First-principles data

At the r²SCAN level, Sr2Pd3AuGa4 in P-4m2 shows a volume per atom of 20.3 A^3/atom. At the r2SCAN+rVV10 level, Cs2TcP2 in Ibam shows a volume per atom of 32.3 A^3/atom. At the r²SCAN level, rhombohedral Cu4PbP10 (copper lead phosphide) in R3m shows a volume per atom of 18.6 A^3/atom. According to r2SCAN+U, cubic Ba2TiNbO6 (barium titanium niobium oxide) in Fm-3m has a volume per atom of 13.3 A^3/atom. At the r²SCAN level, orthorhombic V-Rh-Pt compound V3Rh2Pt3 in Immm shows a volume per atom of 14.2 A^3/atom. According to r2SCAN+U, NaLi2CeBr6 in R3 has a volume per atom of 28.7 A^3/atom. According to r²SCAN, monoclinic Ag2NiCr2S6 (silver nickel chromium sulfide) in C2/m has a volume per atom of 19.6 A^3/atom. At the r²SCAN level, Zr2CoSi2 in C2/m shows a volume per atom of 16.0 A^3/atom. In experiments on K3NS2O6·H2O (P-1), the volume is 14.07 Å³/atom (diffraction). At the r²SCAN level, triclinic K3NS2O6·H2O in P-1 shows a volume per atom of 13.9 A^3/atom. At the r²SCAN level, HfCrAl4 in Pmma shows a volume per atom of 16.6 A^3/atom. At the r2SCAN+rVV10 level, trigonal Y2CBr2 in P-3m1 shows a volume per atom of 23.7 A^3/atom. At the r²SCAN level, Ti8C3N4 in C2/m shows a volume per atom of 10.4 A^3/atom. At the r²SCAN level, tetragonal RhRb2Br2F4 in I4/mmm shows a volume per atom of 22.4 A^3/atom. At the r²SCAN level, cubic Ti-Rh-Zn-Al compound TiRhZnAl in F-43m shows a volume per atom of 14.2 A^3/atom. According to r²SCAN, L10 PdNi has a volume per atom of 12.9 A^3/atom. According to r2SCAN+rVV10, rhombohedral Y2PTe in R-3m has a volume per atom of 25.7 A^3/atom.